{"formula": "GaCu₂Ta", "sg": "#225", "xc": "PBEsol", "atomic volume [Å^3/atom]": 13.7}
{"formula": "GaP (gallium(III) phosphide)", "xc": "PET-OMAD-S (machine-learned potential)", "atomic volume [Å^3/atom]": 20.1, "expt.": "volume 20.24 Å³/atom (diffraction)"}
{"formula": "TiAlC₂", "sg": "#166", "xc": "PET-OMat-S (machine-learned potential)", "atomic volume [Å^3/atom]": 10.0}
{"formula": "AlSrSiH", "sg": "#156", "xc": "PET-OMAD-S (machine-learned potential)", "atomic volume [Å^3/atom]": 18.4}
{"formula": "In (indium)", "sg": "#139", "xc": "LDA", "atomic volume [Å^3/atom]": 24.5, "expt.": "volume 26.02 Å³/atom (diffraction)"}
{"formula": "ordered K₀.₂₅Na₀.₇₅F", "sg": "#221", "xc": "PBE", "atomic volume [Å^3/atom]": 15.2}
{"formula": "W3Re", "sg": "P42/mmc", "xc": "r2SCAN", "atomic volume [Å^3/atom]": 15.8}
{"formula": "RbO₂ (rubidium superoxide)", "sg": "#139", "xc": "PET-OMAD-S (machine-learned potential)", "atomic volume [Å^3/atom]": 18.9, "expt.": "volume 21.23 Å³/atom (diffraction)"}
{"formula": "Cs₂AgBiBr₆ (CABB)", "sg": "#225", "case": "3 GPa", "xc": "PBEsol", "atomic volume [Å^3/atom]": 32.1}
{"formula": "2H-SiC", "sg": "P63mc", "xc": "r²SCAN+rVV10", "atomic volume [Å^3/atom]": 10.3, "expt.": "volume 10.34 Å³/atom (diffraction)"}
{"formula": "ScYN2", "sg": "P4/nmm", "xc": "MACE-MPA-0 (machine-learned potential)", "atomic volume [Å^3/atom]": 13.3}
{"formula": "bcc Sn", "sg": "Im-3m", "xc": "GFN1-xTB (tight binding)", "atomic volume [Å^3/atom]": 19.7, "expt.": "Sn (I41/amd): volume 27.06 Å³/atom (298 K, diffraction)"}
{"formula": "rock-salt magnesium selenide", "sg": "#225", "xc": "PBE+D3", "atomic volume [Å^3/atom]": 20.4}
{"formula": "α-titanium", "xc": "r2SCAN", "atomic volume [Å^3/atom]": 17.3, "expt.": "volume 17.66 Å³/atom (diffraction)"}
{"formula": "TiAgCuAl", "sg": "P4mm", "xc": "MACE-MPA-0 (machine-learned potential)", "atomic volume [Å^3/atom]": 15.3}
{"formula": "IrRu", "sg": "#166", "xc": "PBEsol", "atomic volume [Å^3/atom]": 13.7}
{"formula": "Rh₂AgRu", "sg": "#156", "xc": "SevenNet-0 (machine-learned potential)", "atomic volume [Å^3/atom]": 15.1}
{"formula": "wurtzite boron nitride", "case": "10 GPa", "xc": "PBEsol", "atomic volume [Å^3/atom]": 5.7, "expt.": "BN (F-43m) at ambient pressure: volume 5.91 Å³/atom (diffraction)"}
{"formula": "GaAlN2", "sg": "R3m", "case": "-0.8% biaxial strain in the (0001) plane", "xc": "PET-MAD-S 1.6 (machine-learned potential)", "atomic volume [Å^3/atom]": 10.8}
{"formula": "Al4P3As", "sg": "P-4m2", "xc": "PBEsol", "atomic volume [Å^3/atom]": 21.1}
{"formula": "Heusler AlCu₂Zr", "xc": "r2SCAN", "atomic volume [Å^3/atom]": 14.9}
{"formula": "Al₃NiAgIr", "sg": "#99", "xc": "PBEsol", "atomic volume [Å^3/atom]": 13.7}
{"formula": "NaHF₂ (sodium hydrogen fluoride)", "sg": "#166", "xc": "SevenNet-l3i5 (machine-learned potential)", "atomic volume [Å^3/atom]": 12.4, "expt.": "volume 11.98 Å³/atom (diffraction)"}
{"formula": "ordered Ga₀.₅Al₀.₅Sb", "sg": "#115", "case": "+1.2% biaxial strain parallel to (001)", "xc": "PBEsol+D3(BJ)", "atomic volume [Å^3/atom]": 28.4}
{"formula": "AlSb (aluminum antimonide)", "case": "0.5 GPa", "xc": "PBE+SOC", "atomic volume [Å^3/atom]": 30.0, "expt.": "AlSb (F-43m) at ambient pressure: volume 28.86 Å³/atom (diffraction)"}
{"formula": "wurtzite boron phosphide", "case": "-3.6% biaxial strain parallel to (11-20)", "xc": "rSCAN", "atomic volume [Å^3/atom]": 10.9, "expt.": "unstrained BP (F-43m): volume 11.77 Å³/atom (diffraction)"}
{"formula": "SiGe", "sg": "P-3m1", "case": "+3% biaxial strain in the (0001) plane", "xc": "PBE+D2", "atomic volume [Å^3/atom]": 22.1}
{"formula": "L12 ScPt3", "sg": "Pm-3m", "case": "+4.5% uniaxial strain along [001]", "xc": "PET-MAD-S 1.6 (machine-learned potential)", "atomic volume [Å^3/atom]": 16.1, "expt.": "unstrained ScPt3 (Pm-3m): volume 15.50 Å³/atom (diffraction)"}
{"formula": "WZrN", "sg": "#129", "xc": "r2SCAN", "atomic volume [Å^3/atom]": 14.5}
{"formula": "AgLaSb₂", "sg": "#129", "xc": "PBEsol", "atomic volume [Å^3/atom]": 25.5}
{"formula": "AgCd", "sg": "Pm-3m", "xc": "r2SCAN", "atomic volume [Å^3/atom]": 18.7, "expt.": "volume 18.46 Å³/atom (diffraction)"}
{"formula": "ordered Ba₀.₈₇₅Sr₀.₁₂₅", "sg": "#225", "xc": "r2SCAN", "atomic volume [Å^3/atom]": 65.5}